First-principles data

crystal, symmetry, case, expt., theory, remark, result
α-anhydrous beryllium sulfate, -, +1% biaxial strain parallel to (001), "unstrained BeSO4 (I-4): a = 4.49, c = 6.9 Å (diffraction); unstrained BeSO4 (tetragonal, I-4): density 2.443 g/cm³", DFT-PBEsol, -, cell parameter a 4.573 Å; unit-cell edge length c 6.893 Å; mass density 2.421 g/cc; average nearest-neighbor distance 1.505 Å; shortest Be–neighbor distance in the first coordination shell 1.624 Å; longest Be bond length in the first coordination shell 1.624 Å
hexagonal beryllium (Be), P6_3/mmc, -, "bulk modulus 112 GPa (hcp, single crystal, ultrasonic)", DFT-PBEsol, -, bulk elastic modulus 124 GPa
tetragonal Al2GaScN4, P-42m, +1.2% biaxial strain parallel to (001), -, DFT-PBEsol, -, bulk elastic modulus 174 GPa
trigonal Al2GaN3, P3m1, -, -, r2SCAN+SOC, -, electron effective mass m* 0.26 mₑ
TaNb2N3, P-6m2, -, -, PET-OMAD-S (machine-learned potential), -, ΔH_f -1.35 eV per atom
NiAs-type titanium monoarsenide, -, -, -, DFT (LDA), doubtful, average Fermi velocity 2.789 10⁵ m/s
calcium dicarbide-I, I4/mmm, at a pressure of 15 GPa, -, DFT-PBEsol, -, elastic stiffness c11 183.5 GPa; elastic stiffness c12 106.8 GPa; elastic stiffness c13 26.31 GPa; elastic stiffness c33 423.6 GPa; elastic stiffness c44 -4.80 GPa
rhombohedral YRbS2, R-3m, -, -, DFT-PBEsol, -, ΔH_f -1.91 eV per atom
kotulskite (palladium monotelluride), P6_3/mmc, -, "resistivity 61.7 μΩ cm (NiAs-type hexagonal, single crystal, 300 K, four-probe resistivity), electron–phonon coupling constant 0.7 (polycrystal, by McMillan's formula, McMillan formula from Tc and a Debye temperature of 200 K)", DFT-r2SCAN, -, phonon contribution to the basal-plane electrical resistivity at 300 K 31.96 micro-ohm cm; phonon contribution to the c-axis resistivity at 300 K 20.92 micro-ohm cm; EPC constant λ 0.744; average distance an electron travels between collisions at 300 K 4.831 nm
rock-salt barium monoselenide, -, at a pressure of 2 GPa, -, DFT-PBEsol, -, Voigt–Reuss–Hill shear modulus 24.85 GPa; Hill-averaged Young's modulus 63.79 GPa; elastic stiffness c11 117.0 GPa; elastic stiffness c12 15.17 GPa; elastic stiffness c44 14.68 GPa
germanium (Ge), -, -, "shear modulus 56.4 GPa (isotropic-solid value), Young's modulus 130 GPa, C11 129 GPa (diamond), C12 48.3 GPa (diamond, 300 K), C44 67.7 GPa (diamond, single crystal, 300 K), Poisson's ratio 0.279", PET-OMAD-S (machine-learned potential), -, Voigt–Reuss–Hill shear modulus 39.44 GPa; Hill-averaged Young's modulus 97.98 GPa; elastic stiffness c11 101.6 GPa; elastic stiffness c12 44.11 GPa; elastic stiffness c44 48.73 GPa; Poisson's ratio ν_H in the Hill approximation 0.242
trigonal Be2CaP2, P-3m1, -, -, optB88-vdW, -, atomic volume 16.0 A^3/atom
delta′-LiAl3, Pm-3m, -, -, PET-OMat-S (machine-learned potential), -, longitudinal sound speed in the polycrystalline material 6.635 km/s; transverse sound velocity v_t of the polycrystalline aggregate 3.737 km/s; elastic Debye temperature θ_D 488.6 K
rock-salt calcium monosulfide, -, at a pressure of 4 GPa, CaS (Fm-3m): bulk modulus 64 GPa (high-pressure equation of state), DFT-PBE, -, bulk elastic modulus 73 GPa
B2 AgSc, Pm-3m, -, -, DFT-PBE, without LO-TO splitting, highest-frequency Γ mode without LO–TO splitting 158 cm-1
gold (Au), -, +3% biaxial strain parallel to (110), -, EAM (force field), -, elastic strain energy 16.07 meV per atom; average in-plane stress (tensile positive) 5.032 GPa
α-quartz silicon(IV) oxide, P3_121, +2.4% biaxial strain parallel to (0001), "unstrained SiO2 (quartz, P3121): band gap 9.0 eV (approximate)", HSE06@PBE, -, calculated energy gap 7.54 eV
cubic indium(II) telluride (InTe), Fm-3m, at a pressure of 8 GPa, -, DFT-r2SCAN, -, intrinsic resistivity at 300 K 11.1 micro-ohm cm
rhombohedral magnesium germanium nitride (MgGeN2), R-3m, -, -, PET-MAD-S 1.6 (machine-learned potential), -, Voigt–Reuss–Hill shear modulus 155.1 GPa; Hill-averaged Young's modulus 372.7 GPa; elastic stiffness c11 470.9 GPa; elastic stiffness c12 142.9 GPa; elastic stiffness c13 42.96 GPa; elastic stiffness c33 481.4 GPa
trigonal HgCdSeTe, P3m1, -, -, DFT-PBEsol, -, Voigt–Reuss–Hill shear modulus 13.51 GPa; Hill-averaged Young's modulus 36.86 GPa; elastic stiffness c11 63.87 GPa; elastic stiffness c12 38.33 GPa; elastic stiffness c13 31.80 GPa; elastic stiffness c33 76.92 GPa
cubic lanthanum dihydride, -, -, "a = 5.667 Å (fluorite, X-ray diffraction), density 5.14 g/cm³ (fcc)", DFT-PBEsol, -, cell parameter a 5.595 Å; mass density 5.343 g/cc; average nearest-neighbor distance 2.423 Å; shortest La–neighbor distance in the first coordination shell 2.423 Å; longest La bond length in the first coordination shell 2.423 Å
trigonal MoWB, P3m1, -, -, PET-OMat-S (machine-learned potential), -, atomic volume 13.0 A^3/atom
hcp Mg, P63/mmc, -, volume 23.79 Å³/atom (diffraction), DFT-PBE, -, atomic volume 22.9 A^3/atom
antifluorite dimagnesium silicide, -, "ε = +3% along [001], all other strain components zero", "unstrained Mg2Si (Fm-3m): smallest direct gap 2.17 eV (roughly, at 77 K, by reflectivity)", DFT-PBEsol, doubtful: the gap is so narrow that the bands may be crossed or inverted, calculated minimum direct band gap 1.655 eV